1. CeUPo₄ in Imm2: r²SCAN+rVV10 calculated bandgap 0.00 eV
2. Cs₃HgCd₂Br₉ in P3̄m1: r²SCAN+rVV10 calculated bandgap 0.51 eV
3. MnV₄S₈ in C2/m: HSE06 calculated bandgap 1.10 eV
4. CrAsSe in Pca2₁: HSE06 calculated bandgap 1.49 eV
5. Sr₂AgBiO₆ in P2₁/c: HSE06 calculated bandgap 2.43 eV
6. BaAu₂BiAs in P2₁/m: r²SCAN+rVV10 calculated bandgap 0.00 eV
7. CaCd₂O₃ in P3̄m1: HSE06 calculated bandgap 2.33 eV
8. Ra₂N₂I in C2/c: r²SCAN+rVV10 calculated bandgap 0.00 eV
9. TlCr2PaO8 in C2/m: HSE06 calculated bandgap 2.05 eV
10. chalcopyrite AgGaTe₂: GW (G0W0@r²SCAN) calculated bandgap 1.41 eV; vs experiment: band gap 1.32 eV (chalcopyrite, 298 K, direct)
11. Na2AsS2 in C2/m: r2SCAN calculated bandgap 0.00 eV
12. CeCr2B6 in Immm: r2SCAN calculated bandgap 0.00 eV
13. Fr₂CuI₅ in Fmmm: r²SCAN+rVV10 calculated bandgap 1.15 eV
14. LiZrSbS₄ in Imma: r2SCAN calculated bandgap 0.60 eV
15. Mn₄SnSe₈ in R3̄m: r2SCAN calculated bandgap 0.00 eV
16. SrAl₂O₄ in P6₁22: r2SCAN calculated bandgap 4.64 eV; vs experiment: SrAl2O4 (P21): band gap 6.5 eV
17. Rb₂Cu₂Si₈O₁₉ in P2₁/m: r2SCAN calculated bandgap 2.20 eV
18. RhPt6Au in C2/m: HSE06 calculated bandgap 0.00 eV
19. Ca₇Al₁₀ in R3̄m: r2SCAN calculated bandgap 0.00 eV
20. Sr₃AlSb₃ in Pnma: r²SCAN+rVV10 calculated bandgap 0.54 eV; vs experiment: Sr3AlSb3 (Cmce): band gap 0.7 eV
21. Rb₂NaTl₃Br₆ in C2/m: HSE06 calculated bandgap 4.00 eV
22. CsAgFe₂Br₈ in P3̄: HSE06 calculated bandgap 2.48 eV
23. Tl3Bi2MnSe6 in C2/m: HSE06 calculated bandgap 0.00 eV
24. FeSb₄ in C222₁: r2SCAN calculated bandgap 0.45 eV
25. YMo₆Se₄S₄ in P1: r2SCAN calculated bandgap 0.00 eV
26. AcSCl in P2₁/c: HSE06 calculated bandgap 4.39 eV
27. Nb₂VW₃Mo₆ in Immm: r2SCAN calculated bandgap 0.00 eV
28. K₃Li₂CuF₈ in P3̄m1: HSE06 calculated bandgap 2.18 eV
29. CoO₂ in C2/m: HSE06 calculated bandgap 2.17 eV
30. MnRu₅Al₆ in Immm: r2SCAN calculated bandgap 0.00 eV
31. C₁₇H₂₀Br₂O in P2₁: HSE06 calculated bandgap 3.51 eV
32. Ti₂CoRhSb₂ in Pm: HSE06 calculated bandgap 1.09 eV